Task: estimate the rVV10 result for Al2Sn2Si2O11 (space group P-1).
Answer: hole effective mass (harmonic mean over directions) 3.086 m0, G$_{VRH}$ 24.82 GPa, modulus of elasticity (Hill average) 61.64 GPa, frequency of the highest optical mode at Γ in the computed cell 970.7 cm-1 and Voigt-Reuss-Hill Poisson ratio ν$_{VRH}$ 0.242

Q: What does r²SCAN give for PbInSb (space group P6$_{3}$mc)?
A: The density is 7.688 g cm⁻³, the mean distance to the closest neighbouring atom is 3.073 Å, the a-axis lattice constant is 4.411 Å, the lattice constant c is 11.38 Å and the average Pb-site bond length (6 nearest neighbors) is 3.252 Å.

Q: What does SCAN give for Al$_{2}$AuZr (space group P4/mmm) (remark: doubtful: it includes the strain energy of another functional's geometry)?
A: The E$_{f}$ is -0.74 eV/atom.

Task: estimate the HSEsol result for 2H-molybdenum ditelluride (space group P6$_{3}$/mmc).
Answer: calculated minimum direct band gap 1.406 eV
Measurements on it find a smallest direct gap of 1.06 eV (roughly, as the A exciton's energy, at an unstated temperature, by spectroscopic ellipsometry, on exfoliated multilayer flakes).

Task: estimate the HSE12 result for GaInS$_{2}$ (space group R3m) (ε_[0001] = +0.5%, uniaxial).
Answer: calculated band gap 2.35 eV

Task: estimate the GGA-PBEsol result for RhPdBaGe$_{2}$ (space group I$\bar{4}$m2).
Answer: elastic stiffness coefficient c$_{33}$ 54.98 GPa, elastic stiffness coefficient c$_{44}$ 42.48 GPa, polarization-averaged intraband plasma energy 3.777 eV, ab-plane unscreened plasma frequency 3.775 eV, free-carrier plasma energy in the c direction 3.780 eV and (ρλ)_avg over directions 15.61 10⁻¹⁶ Ω m²

Q: What does SOGGA give for Zn$_{3}$AgIr$_{2}$ (space group Cmmm)?
A: The volume is 13.7 Å³/atom.

Q: What does HSEsol give for Ti$_{2}$HfScN$_{4}$ (space group P2/m)?
A: The N(E) within ~0.2 eV of E$_{F}$ is 0.301 states/eV per atom.

Task: estimate the HSE result for V2WMo (space group Fm-3m).
Answer: volume 14.2 Å³/atom

Task: estimate the PET-OMAD-S (machine-learned potential) result for PtCuMo (space group I4mm).
Answer: lowest ω$_{opt}$(Γ) (< 0 if imaginary) 131.1 cm-1

Q: What does r²SCAN give for AlLaS$_{2}$ (space group P2$_{1}$/m)?
A: The hole effective mass (harmonic mean over directions) is 0.775 m0 and the frequency of the highest optical mode at Γ in the computed cell is 425.0 cm-1.

Q: What does DFT-LDA give for GaScYN$_{3}$ (space group P3m1) (ε_[1$\bar{1}$00] = +1.5%, uniaxial)?
A: The volume is 11.4 Å³/atom.